Simulation summary

Sc2InAl2N5 in Immm (uniaxial [100] strain of +3%) was studied in r2SCAN, where its calculated band gap equals 1.83 eV.
GeC in R-3m (at 6 GPa) was studied in HSE06, where its calculated smallest direct gap equals 0.956 eV.
Within CHGNet 0.3.0 (machine-learned potential), mu-Nb7Ni6 ((0001) in-plane biaxial strain of +3%) is found to have a volume of 15.0 Å³/atom.
Li5SbO5 in C2/m (uniaxial [001] strain of -3%) was studied in GLLB-SC, where its calculated smallest direct gap equals 5.990 eV.
Ba2TiMnO6 in P4/mmm was studied in RPBE (remark: not the ground state), where its formation energy equals -2.60 eV/atom.
Within HSE06, Pb3ZrTi2O9 in P4mm is found to have a calculated smallest direct gap of 3.351 eV.
An atomically thin sheet of HfZrSn2Se8 (cell parameters taken from HfZrSn2S8) was studied in PBEsol, where its mean electron effective mass equals 0.43 m_e.
AlTaO4 in P21 was studied in PBEsol, where its mean distance from the Al site to its 7 nearest neighbours equals 2.065 Å.
Within r2SCAN, Ni2HfTiO6 in R3 is found to have a volume of 10.6 Å³/atom.
Cd2Bi2S4IBr in Cm was studied in r2SCAN, where its lattice constant a equals 13.26 Å, its lattice constant b equals 4.071 Å, its lattice constant c equals 9.815 Å, its density equals 6.136 g/cm³, its mean distance to the nearest neighbour equals 2.664 Å and its β of the conventional cell equals 92.43 °.
Within PBE, W3NbC4 in P4/mmm is found to have a formation energy of 0.00 eV/atom.
Within PBE+D3(BJ), MgCl2 in Fm-3m is found to have a volume of 20.7 Å³/atom. When MgCl2 (P-3m1) is measured, the volume is 22.68 Å³/atom (diffraction).